Simulation summary

Compound & Symmetry & Case & Theory & Result & experimental value \\
\hline
Sn3Pb3Si2 & P3m1 & - & DFT (PBE) & lattice parameter along the a axis 4.590 Å; c-axis length 15.21 Å; crystallographic density D$_{x}$ 6.185 g/cm³; average distance from each atom to its closest neighbor 2.765 Å; shortest center-to-vertex distance in the Si coordination polyhedron 2.656 Å; maximum first-shell bond length around silicon 2.783 Å & - \\
TaVSe$_{5}$ & I4mm & at 1 gigapascals & DFT (PBEsol) & lattice parameter along the a axis 6.562 Å; c-axis length 11.51 Å; crystallographic density D$_{x}$ 4.199 g/cm³; average distance from each atom to its closest neighbor 2.316 Å; shortest center-to-vertex distance in the Ta coordination polyhedron 2.345 Å; maximum first-shell bond length around tantalum 2.444 Å & - \\
CdZnTe2 & R3m & +2% uniaxial strain along [11-20] & DFT (PBE) & lattice parameter along the a axis 4.515 Å; c-axis length 22.18 Å; crystallographic density D$_{x}$ 5.434 g/cm³; average distance from each atom to its closest neighbor 2.726 Å; shortest center-to-vertex distance in the Te coordination polyhedron 2.675 Å; maximum first-shell bond length around tellurium 2.855 Å & - \\
CoCu$_{3}$ & Cmmm & uniaxial strain ε = +2% along [100] & DFT (PBEsol) & lattice parameter along the a axis 5.154 Å; b-axis lattice constant 7.090 Å; c-axis length 2.456 Å; crystallographic density D$_{x}$ 9.235 g/cm³; average distance from each atom to its closest neighbor 2.456 Å; shortest center-to-vertex distance in the Cu coordination polyhedron 2.456 Å & - \\
HfZrSnS$_{6}$ & P3m1 & (0001)-plane biaxial strain: -1% & PBE+D3(BJ) & lattice parameter along the a axis 3.595 Å; c-axis length 17.36 Å; crystallographic density D$_{x}$ 4.962 g/cm³; average distance from each atom to its closest neighbor 2.549 Å; shortest center-to-vertex distance in the Zr coordination polyhedron 2.549 Å; maximum first-shell bond length around zirconium 2.550 Å & - \\
alpha-PbO2-type magnesium dihydride & - & (001)-plane biaxial strain: -2% & DFT (PBE) & lattice parameter along the a axis 4.406 Å; b-axis lattice constant 5.324 Å; c-axis length 4.972 Å; crystallographic density D$_{x}$ 1.499 g/cm³; average distance from each atom to its closest neighbor 1.894 Å; shortest center-to-vertex distance in the Mg coordination polyhedron 1.894 Å & MgH2 (Pbcn): a = 4.521, b = 5.438, c = 4.934 Å (295 K, powder diffraction, on the paper's own axes); unstrained MgH2 (tetragonal, P42/mnm): density 1.45 g/cm³ (298 K) \\
iron cobalt zinc boride (Fe₁₂Co₁₀ZnB₆) & Fm3̄m, #225 & - & DFT (PBE) & lattice parameter along the a axis 10.52 Å & - \\
BiRuO3 & R3c & - & DFT (PBEsol) & lattice parameter along the a axis 5.735 Å; c-axis length 12.41 Å; crystallographic density D$_{x}$ 10.09 g/cm³; average distance from each atom to its closest neighbor 2.098 Å; shortest center-to-vertex distance in the O coordination polyhedron 2.034 Å; maximum first-shell bond length around oxygen 2.053 Å & - \\
GeSc$_{2}$SeTe$_{3}$ & Imm2 & - & DFT (r2SCAN) & lattice parameter along the a axis 5.773 Å; b-axis lattice constant 5.818 Å; c-axis length 11.70 Å; crystallographic density D$_{x}$ 5.276 g/cm³; average distance from each atom to its closest neighbor 2.793 Å; shortest center-to-vertex distance in the Se coordination polyhedron 2.679 Å & - \\
β-cobalt metal & - & - & DFT (PBEsol) & lattice parameter along the a axis 3.461 Å; crystallographic density D$_{x}$ 9.441 g/cm³; average distance from each atom to its closest neighbor 2.447 Å & a = 3.545 Å (fcc, bulk), density 8.8 g/cm³ (fcc, 298 K) \\
Ag2FBr & Amm2 & at 4 GPa & DFT (PBEsol) & lattice parameter along the a axis 3.875 Å; b-axis lattice constant 3.705 Å; c-axis length 9.502 Å; crystallographic density D$_{x}$ 7.658 g/cm³; average distance from each atom to its closest neighbor 2.463 Å; shortest center-to-vertex distance in the F coordination polyhedron 2.305 Å & - \\
Hf$_{2}$ZrS$_{2}$Se$_{4}$ & - & sheet & DFT (PBE) & lattice parameter along the a axis 3.742 Å; b-axis lattice constant 19.43 Å; average distance from each atom to its closest neighbor 2.612 Å; thickness t measured between outermost atomic centres 3.240 Å; shortest center-to-vertex distance in the Hf coordination polyhedron 2.540 Å; maximum first-shell bond length around hafnium 2.705 Å & - \\